CuGaAl2O5 (P2_1/m) was studied in r2SCAN meta-GGA, where its cell volume per atom equals 9.9 Å³ per atom.
Zn2SiO4-III (no spin) was studied in r2SCAN meta-GGA, where its cell volume per atom equals 12.4 Å³ per atom. In the lab, Zn2SiO4 (R-3) shows a volume of 12.52 Å³/atom (diffraction).
Within r2SCAN meta-GGA, AlF3 (P42/m) is found to have a cell volume per atom of 11.1 Å³ per atom. In experiments on AlF3 (R-3c), the volume is 10.90 Å³/atom (diffraction).
Ni4Pd13Sn3 (P4/mmm) was studied in r2SCAN meta-GGA, where its cell volume per atom equals 14.8 Å³ per atom.
Within r2SCAN meta-GGA, CrS2 (Fd-3m) is found to have a cell volume per atom of 18.2 Å³ per atom.
Within r2SCAN+rVV10, Fe4S3 (R3c) is found to have a cell volume per atom of 16.9 Å³ per atom.
Zr5O3 (P2_1) was studied in r2SCAN meta-GGA, where its cell volume per atom equals 15.5 Å³ per atom.
Within r2SCAN meta-GGA, Zr5C4Sb (P6_3/mmc) is found to have a cell volume per atom of 15.0 Å³ per atom.
Within r2SCAN meta-GGA, SrAgNbO4 (Cc) is found to have a cell volume per atom of 14.8 Å³ per atom.
Within r2SCAN meta-GGA, YNiRuIrPdZn (Cm) is found to have a cell volume per atom of 15.3 Å³ per atom.
Within r2SCAN meta-GGA, rock-salt InN is found to have a cell volume per atom of 12.6 Å³ per atom. Experiment gives InN (P63mc) a volume of 15.39 Å³/atom (diffraction).
Within r2SCAN meta-GGA, LaTa5N4 (P6_3/mmc) is found to have a cell volume per atom of 13.3 Å³ per atom.
Within r2SCAN meta-GGA, YFeScCrN4 (Cmc21) is found to have a cell volume per atom of 11.2 Å³ per atom.
Sr3Nb2As4 (C2/m) was studied in r2SCAN meta-GGA, where its cell volume per atom equals 26.9 Å³ per atom.
Within r2SCAN+U, Ni2O3 (Fddd) is found to have a cell volume per atom of 9.7 Å³ per atom.
BeAlBO4 (Pc) was studied in r2SCAN meta-GGA, where its cell volume per atom equals 8.6 Å³ per atom.
Within r2SCAN+rVV10, CuMgAlTe3 (P3m1) is found to have a cell volume per atom of 27.1 Å³ per atom.
Within r2SCAN meta-GGA, MnPd4B (Cmmm) is found to have a cell volume per atom of 14.2 Å³ per atom.
Within r2SCAN meta-GGA, AlSbF8 (C2/c) is found to have a cell volume per atom of 15.3 Å³ per atom.
BaMg2Sb2 (P-3m1) was studied in SCAN, where its cell volume per atom equals 32.4 Å³ per atom. As measured, BaMg2Sb2 (P-3m1) has a volume of 31.92 Å³/atom (diffraction).
Within r2SCAN+U, Sr4Ni2O7 (Cmce) is found to have a cell volume per atom of 13.8 Å³ per atom.
Sc4MoB4O3 (P-3m1) was studied in r2SCAN meta-GGA, where its cell volume per atom equals 10.1 Å³ per atom.
Within r2SCAN+rVV10, CoScVS4 (C2) is found to have a cell volume per atom of 18.7 Å³ per atom.
Within r2SCAN+rVV10, Ti6W7S26 (Cm) (no spin) is found to have a cell volume per atom of 18.6 Å³ per atom.
Within r2SCAN meta-GGA, Cu2RhTiO6 (P21) is found to have a cell volume per atom of 10.2 Å³ per atom.
ZrZnBi2 (P4/nmm) was studied in r2SCAN+rVV10, where its cell volume per atom equals 24.9 Å³ per atom.
Ba2OsC2 (P4_122) was studied in r2SCAN meta-GGA, where its cell volume per atom equals 24.4 Å³ per atom.
Within rev-vdW-DF2, YSbS3 (Pnma) is found to have a cell volume per atom of 22.7 Å³ per atom.
Co7H (R-3m) was studied in DFT (PBEsol), where its cell volume per atom equals 9.3 Å³ per atom.
Within r2SCAN meta-GGA, NaLiCuOF2 (P-1) is found to have a cell volume per atom of 10.2 Å³ per atom.
Within r2SCAN meta-GGA, PbBr2 (Fm-3m) is found to have a cell volume per atom of 33.4 Å³ per atom. In experiments on PbBr2 (Pnma), the volume is 30.32 Å³/atom (diffraction).
Within r2SCAN+rVV10, VOSe (P2_1/c) is found to have a cell volume per atom of 16.2 Å³ per atom.